First-principles data

DFT-r2SCAN run on Sr2MgSn6 intermetallic (P-3m1) finished: DOS at EF = 0.41 per eV per atom
DFT-r2SCAN run on PuTiO3Cl (C2/m) finished: formation enthalpy = -3.24 eV per atom
r2SCAN+rVV10 run on rubidium potassium magnesium chloride Rb3KMg2Cl8 (P-3m1) finished: average volume per atom = 31.8 Å3/atom
r2SCAN+rVV10 run on cubic Rb2SnI6 finished: average volume per atom = 42.3 Å3/atom; vs observed: volume 43.36 Å³/atom (diffraction)
r2SCAN+U run on Bi3Cu2Sb3O14 (C2/m) finished: per-atom electron population of the occupied Bi(6s) states = 1.9, mean energy of the filled bismuth 6s states measured from the valence band edge = -8.38 eV, per-atom electron population of the occupied Bi(6p) states = 1.2, mean energy of the filled bismuth 6p states measured from the valence band edge = -3.93 eV, per-atom electron population of the occupied Cu(3d) states = 9.2, mean energy of the filled copper 3d states measured from the valence band edge = -3.73 eV
r2SCAN+U shifted to the HSE06 gap run on KV4(P4O13)(PO4)(P2O7) (P-1) finished: n∞ = 1.69, ion-clamped dielectric constant = 2.86, refractive index n (λ = 589 nm) = 1.72, static electronic birefringence = 0.050, birefringence Δn at 589 nm = 0.060, Abbe number = 35
r2SCAN+U run on cesium iron oxide Cs5Fe3O6 (P212121) finished: avg. Bader charge (Cs) = 0.80 e, avg. Bader charge (Fe) = 1.37 e, avg. Bader charge (O) = -1.35 e
DFT-r2SCAN run on scandium zirconium sulfide ScZrS3 (P21/m) finished: average interband contribution to Im(ε) in the 800–2500 nm range = 9.0